Computed values

Task: estimate the MACE-MPA-0+D3(BJ) (machine-learned potential) result for C2BiO3 (#12) (under biaxial strain of -2.4% in the (100) plane).
Answer: volume 14.1 Å³ per atom

Task: estimate the r²SCAN+rVV10 result for cadmium orthosilicate (#12).
Answer: volume 10.6 Å³ per atom

Q: What does PBEsol+D3(BJ) give for ordered ZnS0.25Te0.75 (#156)?
A: The volume is 24.7 Å³ per atom.

Q: What does LC-ωPBE give for CaCu2SiSe4 (#121)?
A: The volume is 22.6 Å³ per atom.

Task: estimate the HSEsol result for RbFeIrAs2 (I-4m2) (remark: doubtful: it relaxed to a cell whose proportions differ from the given one's by over 8%).
Answer: volume 21.3 Å³ per atom

Q: What does DFT (LDA) give for ordered MgS0.25Te0.75 (#8) (under biaxial strain of -2% in the (001) plane)?
A: The volume is 29.5 Å³ per atom.

Q: What does MACE-MPA-0 (machine-learned potential) give for Li3Tl2Br5 (C2/m) (+1% biaxial strain in the (001) plane)?
A: The volume is 29.6 Å³ per atom.

Q: What does MS-B86bl give for Cu3CrTe2Se2 (#35)?
A: The volume is 24.0 Å³ per atom.

Task: estimate the HSE03 result for GaAl3PAsSb2 (#38).
Answer: volume 25.4 Å³ per atom

Task: estimate the MACE-MPA-0 (machine-learned potential) result for ordered Mg0.5Cd0.5Pt (#139).
Answer: volume 16.8 Å³ per atom

In the lab, unstrained GeTe (Fm-3m) shows a volume of 26.81 Å³/atom (diffraction).
Task: estimate the DFT-PBEsol result for α-germanium monotelluride (#160) (+1% [1-100] uniaxial strain).
Answer: volume 26.3 Å³ per atom

Task: estimate the r²SCAN+D3(BJ)-ATM result for GaIn6PAs6 (#160).
Answer: volume 27.0 Å³ per atom

Q: What does PET-OMat-S (machine-learned potential) give for ordered RhSn1.5Ge0.5 (#42)?
A: The volume is 19.3 Å³ per atom.

Task: estimate the r²SCAN+D4 result for AlAgSiTe4 (#82).
Answer: volume 30.5 Å³ per atom

Q: What does DFT-PBEsol give for IrSrGe2 (#166) (under biaxial strain of +1.5% in the (0001) plane)?
A: The volume is 21.0 Å³ per atom.

Task: estimate the AM05 result for CaRaSeTe (#160).
Answer: volume 35.1 Å³ per atom

Q: What does hybrid DFT (HSE06) give for InIrFeHf (#216) (under biaxial strain of -1.2% in the (110) plane)?
A: The volume is 15.7 Å³ per atom.

Q: What does DFT (LDA) give for SnZrCl6 (R-3) (+0.8% uniaxial strain along [0001])?
A: The volume is 25.0 Å³ per atom.

Task: estimate the DFT (r2SCAN) result for FeTa5 (#123) (under biaxial strain of +2.4% in the (100) plane).
Answer: volume 17.2 Å³ per atom

Q: What does MACE-MPA-0 (machine-learned potential) give for YSi2TaO8 (I-4m2)?
A: The volume is 11.4 Å³ per atom.

Task: estimate the DFT (r2SCAN) result for Pd5Zr (#65).
Answer: volume 15.7 Å³ per atom

Q: What does HSEsol give for AlTaNb (#74)?
A: The volume is 17.2 Å³ per atom.

In the lab, GeO2 (P42/mnm) shows a volume of 9.26 Å³/atom (diffraction).
Q: What does vdW-DF-C09 give for rutile germania (#136)?
A: The volume is 9.7 Å³ per atom.

Q: What does MACE-MPA-0 (machine-learned potential) give for Al3GaAsP2Sb (#38)?
A: The volume is 23.4 Å³ per atom.